According to WC, Si$_{15}$Cl (Cm) (mid pair) (remark: doubtful: it includes the strain energy of another functional's geometry) has an interaction energy of the pair (negative for attraction) of -2.227 eV.
According to optB88-vdW, a neutral Pt vacancy defect ($\mathrm{v_{Pt}}$) (8-fold site) in MgTi$_2$Pt$_2$CuZn$_2$ (P-4m2) (calculated in a cell of 32 atoms) has a density of states within about 0.4 eV of the Fermi level of 0.621 states/eV per atom.
According to r²SCAN, the (001) face of Fe$_3$N$_2$ (Pnma) (d$_{slab}$ = 16.5 Å) has a mean distance to the nearest neighbour of 1.993 Å, a distance between the film's outermost nuclei of 15.42 Å and a shortest distance between two atoms of 1.864 Å.
At the r²SCAN level, the (100) face of Cs$_2$GeCl$_4$Br$_2$ (I4/mmm) (d$_{slab}$ = 11.1 Å) shows an electron affinity of 4.79 eV.
According to r2SCANh, a Ge atom occupying a Sn lattice site ($\mathrm{Ge_{Sn}}$) in Ba$_4$PbSn$_3$O$_{12}$ (Im-3m) (1 out of 6) has a calculated gap between filled and empty levels of 1.171 eV.
According to r²SCAN, a Rb atom occupying a Cs lattice site ($\mathrm{Rb_{Cs}}$) (site 2 of 2) in Cs$_2$GeSe$_4$ (C2/m) (1 out of 12) has a substitution energy of 0.19 eV.
According to GGA-PBEsol, the (110) surface of Ta2VFe (P4/mmm) (8.7 Å film) has a net moment of 0.16 μB/atom.
According to HSE, a neutral Ru-on-Ge antisite defect ($\mathrm{Ru_{Ge}}$) in NbRuGe (P-6m2) (calculated in a cell of 36 atoms) has a density of states within about 0.4 eV of the Fermi level of 0.467 states/eV per atom.
According to GGA-PBEsol, the (101) surface of TaCo5Al4 (P4/mmm) (8.2 Å film) has a density of states within about 0.2 eV of the Fermi level of 0.726 states/eV per atom, a spin polarisation near the Fermi level of -7.17 % and a largest spin moment on one atom of 1.293 μB.
According to r²SCAN, rock salt CdS (Fm-3m) has a volume of 20.3 Å³/atom. In the lab, CdS (F-43m) shows a volume of 24.81 Å³/atom (diffraction).
According to HSE, Ca$_2$Pd$_2$Al$_4$SiGe (Amm2) has a calculated band gap of 0.00 eV.
At the PBEsol+DMFT level, Nb substituting for Ge in alpha-GeSe (Pnma) (25% Nb) shows a largest lasting moment of a d shell in the paramagnet of 0.204 μB and a largest instantaneous moment of a d shell of 1.739 μB.
At the HSE level, Cs$_2$RbFeF$_6$ (Fm-3m) shows a calculated gap between filled and empty levels of 5.243 eV and a largest spin moment on one atom of 4.268 μB.
According to HSE12, Rb$_2$TlBr$_3$ (Immm) has a calculated band gap of 4.91 eV.
At the vdW-DF2 level, W$_2$STe$_3$ (P-3m1) shows an energy of formation of -0.10 eV/atom.
According to r²SCAN, SrRh$_2$Zn$_2$ (I4/mmm) has a lattice constant a of 4.290 Å, a lattice constant c of 10.28 Å, a density of 7.449 g/cm³, a mean distance to the nearest neighbour of 2.659 Å and a shortest distance between two atoms of 2.487 Å.